{"compound": "MgCdZnO3", "space_group": "P-3m1", "method": "DFT (r2SCAN)", "a [angstrom]": 3.096, "lattice parameter c [angstrom]": 15.40, "density [g/cm³]": 6.497, "mean nearest-neighbor separation [angstrom]": 2.166}
{"compound": "Ni3Ga", "space_group": "Pm-3m", "measured": "a = 3.576 Å (Cu3Au type)", "method": "DFT (r2SCAN)", "a [angstrom]": 3.539, "density [g/cm³]": 9.208, "mean nearest-neighbor separation [angstrom]": 2.503}
{"compound": "orthorhombic YInO3", "method": "DFT (r2SCAN)", "a [angstrom]": 5.808, "unit-cell parameter b [angstrom]": 8.119, "lattice parameter c [angstrom]": 5.484, "density [g/cm³]": 6.466, "mean nearest-neighbor separation [angstrom]": 2.166, "shortest O nearest-neighbour distance [angstrom]": 2.131}
{"compound": "ordered Cd0.5Hg0.5Se0.25S0.5Te0.25", "space_group": "#6", "system": "-2% uniaxial strain along [010]", "method": "DFT (r2SCAN)", "a [angstrom]": 7.112, "unit-cell parameter b [angstrom]": 4.256, "lattice parameter c [angstrom]": 7.569, "density [g/cm³]": 6.499, "mean nearest-neighbor separation [angstrom]": 2.606, "shortest Te nearest-neighbour distance [angstrom]": 2.789}
{"compound": "Cs2SrPb2Se4", "space_group": "#12", "system": "-0.5% biaxial strain in the (001) plane", "method": "DFT (r2SCAN)", "a [angstrom]": 18.99, "unit-cell parameter b [angstrom]": 4.336, "lattice parameter c [angstrom]": 9.101, "density [g/cm³]": 5.421, "mean nearest-neighbor separation [angstrom]": 2.992, "shortest Cs nearest-neighbour distance [angstrom]": 3.596}
{"compound": "Mg4ZnSe5", "space_group": "R3m", "method": "DFT (r2SCAN)", "a [angstrom]": 4.162, "lattice parameter c [angstrom]": 51.11, "density [g/cm³]": 3.622, "mean nearest-neighbor separation [angstrom]": 2.535}
{"compound": "TiAuAl", "space_group": "Immm", "method": "DFT (r2SCAN)", "a [angstrom]": 4.396, "unit-cell parameter b [angstrom]": 5.609, "lattice parameter c [angstrom]": 7.876, "density [g/cm³]": 9.296, "mean nearest-neighbor separation [angstrom]": 2.623}
{"compound": "HfS", "space_group": "#109", "system": "-1% biaxial strain in the (001) plane", "method": "DFT (r2SCAN)", "a [angstrom]": 3.364, "lattice parameter c [angstrom]": 11.94, "density [g/cm³]": 10.35, "mean nearest-neighbor separation [angstrom]": 2.582, "shortest Hf nearest-neighbour distance [angstrom]": 2.582, "maximum first-shell Hf–neighbour separation r_max [angstrom]": 2.599}
{"compound": "MgP4", "space_group": "#14", "system": "at 2.5 GPa", "measured": "MgP4 (CdP4 type, P21/c) at ambient pressure: density 2.56 g/cm³ (powder, directly measured density); MgP4 (P21/c): a = 5.144, b = 5.085, c = 7.526 Å (on the paper's own axes)", "method": "DFT (r2SCAN)", "a [angstrom]": 5.091, "unit-cell parameter b [angstrom]": 5.032, "lattice parameter c [angstrom]": 7.475, "density [g/cm³]": 2.602, "mean nearest-neighbor separation [angstrom]": 2.248, "shortest Mg nearest-neighbour distance [angstrom]": 2.586}
{"compound": "AlCu3", "space_group": "R-3m", "method": "DFT (r2SCAN)", "a [angstrom]": 5.144, "lattice parameter c [angstrom]": 6.325, "density [g/cm³]": 7.481, "mean nearest-neighbor separation [angstrom]": 2.572, "average distance between Al and its 12 nearest neighbours [angstrom]": 2.575}
{"compound": "ScCuAl2", "space_group": "#12", "method": "DFT (r2SCAN)", "a [angstrom]": 5.658, "unit-cell parameter b [angstrom]": 5.663, "lattice parameter c [angstrom]": 4.027, "density [g/cm³]": 4.182, "mean nearest-neighbor separation [angstrom]": 2.829, "average distance between Sc and its 12 nearest neighbours [angstrom]": 2.836}
{"compound": "B6AsP3Sb2", "space_group": "P1", "method": "DFT (r2SCAN)", "a [angstrom]": 5.887, "unit-cell parameter b [angstrom]": 5.888, "lattice parameter c [angstrom]": 5.897, "density [g/cm³]": 4.741, "mean nearest-neighbor separation [angstrom]": 2.014}
{"compound": "P", "space_group": "#166", "system": "at 6 GPa", "measured": "P (phase not stated) at ambient pressure: density 1.82 g/cm³ (300 K)", "method": "HSE06+D3", "a [angstrom]": 7.265, "lattice parameter c [angstrom]": 9.862, "density [g/cm³]": 2.738, "mean nearest-neighbor separation [angstrom]": 2.174, "shortest P nearest-neighbour distance [angstrom]": 2.174, "maximum first-shell P–neighbour separation r_max [angstrom]": 2.176}
{"compound": "Ta3Se2", "space_group": "#139", "method": "r2SCAN+rVV10", "a [angstrom]": 3.373, "lattice parameter c [angstrom]": 16.93, "density [g/cm³]": 12.08, "mean nearest-neighbor separation [angstrom]": 2.715, "average distance between Ta and its 10 nearest neighbours [angstrom]": 2.858}
{"compound": "Mg2Si", "space_group": "#225", "measured": "a = 6.338 Å (antifluorite, 298 K), density 1.99 g/cm³ (cubic, 298 K)", "method": "DFT (r2SCAN)", "a [angstrom]": 6.338, "density [g/cm³]": 2.001, "mean nearest-neighbor separation [angstrom]": 2.744, "average distance between Mg and its 4 nearest neighbours [angstrom]": 2.744}
{"compound": "beta-BaHfP2O8", "system": "-0.75% biaxial strain in the (0001) plane", "method": "DFT (r2SCAN)", "a [angstrom]": 5.224, "lattice parameter c [angstrom]": 7.562, "density [g/cm³]": 4.700, "mean nearest-neighbor separation [angstrom]": 1.687, "shortest P nearest-neighbour distance [angstrom]": 1.505, "maximum first-shell P–neighbour separation r_max [angstrom]": 1.539}
{"compound": "BaLaAu2Zn2", "space_group": "P-3m1", "method": "DFT (r2SCAN)", "a [angstrom]": 4.633, "lattice parameter c [angstrom]": 8.286, "density [g/cm³]": 8.636, "mean nearest-neighbor separation [angstrom]": 2.909}
{"compound": "ordered Zr0.5Ti0.5Se2", "space_group": "#12", "method": "r2SCAN+rVV10", "a [angstrom]": 13.79, "unit-cell parameter b [angstrom]": 3.675, "lattice parameter c [angstrom]": 6.368, "density [g/cm³]": 5.269, "mean nearest-neighbor separation [angstrom]": 2.592, "β angle of the conventional unit cell [deg]": 117.3}
{"compound": "LaAg2Ga2", "space_group": "#139", "method": "DFT (r2SCAN)", "a [angstrom]": 4.489, "lattice parameter c [angstrom]": 10.45, "density [g/cm³]": 7.790, "mean nearest-neighbor separation [angstrom]": 2.714}
{"compound": "anti-CdCl2-type Y2C", "measured": "a = 3.617, c = 17.96 Å (anti-CdCl2 type)", "method": "DFT (r2SCAN)", "a [angstrom]": 3.620, "lattice parameter c [angstrom]": 18.36, "density [g/cm³]": 4.537, "mean nearest-neighbor separation [angstrom]": 2.487}
{"compound": "B2 IrAl", "space_group": "Pm-3m", "measured": "a = 2.988 Å (polycrystal, X-ray diffraction), density 13.709 g/cm³ (X-ray)", "method": "DFT (r2SCAN)", "a [angstrom]": 2.993, "density [g/cm³]": 13.58, "mean nearest-neighbor separation [angstrom]": 2.592}
{"compound": "SnGe2C", "space_group": "R3m", "system": "at 2 GPa", "method": "DFT (r2SCAN)", "a [angstrom]": 3.754, "lattice parameter c [angstrom]": 18.64, "density [g/cm³]": 6.043, "mean nearest-neighbor separation [angstrom]": 2.152, "shortest Sn nearest-neighbour distance [angstrom]": 2.271, "maximum first-shell Sn–neighbour separation r_max [angstrom]": 2.271}
{"compound": "TiCoPtAl", "space_group": "#22", "method": "DFT (r2SCAN)", "a [angstrom]": 5.556, "unit-cell parameter b [angstrom]": 5.558, "lattice parameter c [angstrom]": 7.026, "density [g/cm³]": 10.07, "mean nearest-neighbor separation [angstrom]": 2.635, "average distance between Co and its 12 nearest neighbours [angstrom]": 2.683}
{"compound": "monoclinic LaNbO4", "system": "-1.6% uniaxial strain along [001]", "measured": "LaNbO4 (C2/c): a = 7.358, b = 11.538, c = 5.213 Å (single crystal, single-crystal X-ray diffraction, on the paper's own axes); unstrained LaNbO4 (monoclinic, C2/c): density 5.906 g/cm³ (powder, X-ray density, XRD unit cell)", "method": "DFT (r2SCAN)", "a [angstrom]": 7.318, "unit-cell parameter b [angstrom]": 11.57, "lattice parameter c [angstrom]": 5.154, "density [g/cm³]": 5.900, "mean nearest-neighbor separation [angstrom]": 1.973, "shortest Nb nearest-neighbour distance [angstrom]": 1.852}